Crystal, Space group, System, observed, Method, Phonon-limited in-plane resistivity ρab at 300 K [uOhm cm], Phonon-induced electrical resistivity in the c direction at 300 K [uOhm cm], Electron-phonon coupling parameter, Electronic MFP λe (T = 300 K) [nm]
CuZnSrGe2, #119, -, -, GGA-PBEsol, 15.24, 19.71, 0.348, 12.06
Ni2LuB2C, #139, uniaxial [001] strain of +1%, "unstrained Ni2LuB2C (I4/mmm): resistivity 46.8 μΩ cm (single crystal, in the basal plane, 295 K, in-plane resistivity), resistivity 47 μΩ cm (single crystal, 300 K), electron–phonon coupling constant 1.14 (single crystal, by McMillan's formula, from Tc and the Debye temperature)", r²SCAN, 46.89, 46.37, 1.300, 2.699
Ti2ZrScP2, #107, -, -, r²SCAN, 25.02, 62.74, 0.352, 4.929
Ti4CN3, #164, -, -, r²SCAN, 41.12, 16.92, 0.551, 4.886
CuNiZn2, #123, -, -, GGA-PBEsol, 6.149, 3.686, 0.203, 18.57
trigonal BaSi2, #164, -, -, r²SCAN, 27.86, 48.42, 0.343, 9.230
Ni4BP, #123, -, -, r²SCAN, 10.56, 8.760, 0.316, 12.35
Ga5PdSc3, #189, -, -, r²SCAN, 38.15, 19.82, 0.173, 11.86